Calculations on zinc-blende CuCl (space group F-43m) with PBE+D3(BJ) (remark: without LO-TO splitting) yield a highest Γ-point phonon frequency of 165 cm^-1. Experimentally, it has a highest zone-centre phonon of 166 cm⁻¹ (4.2 K, inelastic neutron scattering). With PBE, we obtain for SnSi7 (space group P-43m) (-0.5% biaxial strain in the (001) plane) (remark: without LO-TO splitting) a highest Γ-point phonon frequency of 474 cm^-1. With PBEsol, we obtain for HgZnS2 (space group P3m1) ((10-10) plane strained biaxially by +0.5%) (remark: without LO-TO splitting) a highest Γ-point phonon frequency of 322 cm^-1. With PBEsol, we obtain for CsCl-type RbCl (remark: without LO-TO splitting) a highest Γ-point phonon frequency of 100 cm^-1. Measurements on RbCl (Fm-3m) find a highest zone-centre phonon of 118 cm⁻¹ (film, far-infrared transmission). With MACE-MPA-0 (machine-learned potential), we obtain for LiCaCu4 (space group Cmmm) (remark: without LO-TO splitting) a highest Γ-point phonon frequency of 364 cm^-1. With PBEsol, we obtain for Li6CdZn (space group R-3m) (remark: without LO-TO splitting) a highest Γ-point phonon frequency of 411 cm^-1. Calculations on KLaPt2Sb2 (space group Pmm2) with PET-OMat-S (machine-learned potential) (remark: without LO-TO splitting) yield a highest Γ-point phonon frequency of 185 cm^-1. Calculations on CuAu-ordered InGaSb2 (space group P-4m2) with RPBE (remark: without LO-TO splitting) yield a highest Γ-point phonon frequency of 184 cm^-1. With MACE-MPA-0 (machine-learned potential), we obtain for HgSnSe2 (space group R-3m) (remark: without LO-TO splitting) a highest Γ-point phonon frequency of 124 cm^-1. Calculations on Mg5Se2Te3 (space group C2/m) (+2.25% shear strain between [100] and [010]) with PBE (remark: without LO-TO splitting) yield a highest Γ-point phonon frequency of 221 cm^-1. With SevenNet-0 (machine-learned potential), we obtain for HfTaN2 (space group P-6m2) (pressurized to 4 GPa) (remark: without LO-TO splitting) a highest Γ-point phonon frequency of 647 cm^-1. Calculations on BaAl4 (space group I4/mmm) ((001)-plane biaxial strain: +4.5%, cell clamped out of plane) with PBE+D3 (remark: without LO-TO splitting) yield a highest Γ-point phonon frequency of 282 cm^-1. Calculations on Nb2SiN (space group P4/mmm) with PET-OMAD-S (machine-learned potential) (remark: without LO-TO splitting) yield a highest Γ-point phonon frequency of 509 cm^-1. With SevenNet-0 (machine-learned potential), we obtain for Al6C5 (space group C2/m) (remark: without LO-TO splitting) a highest Γ-point phonon frequency of 756 cm^-1. Calculations on rutile SnO2 (space group P42/mnm) ((001) plane strained biaxially by +2%) with PBEsol (remark: without LO-TO splitting) yield a highest Γ-point phonon frequency of 703 cm^-1. When unstrained SnO2 (rutile, P42/mnm) is measured, the highest zone-centre phonon is 779.5 cm⁻¹ (powder, 80 K, Raman spectroscopy). With r2SCAN, we obtain for TaNbCN (space group Pmm2) ((010) plane strained biaxially by +2.4%) (remark: without LO-TO splitting) a highest Γ-point phonon frequency of 598 cm^-1.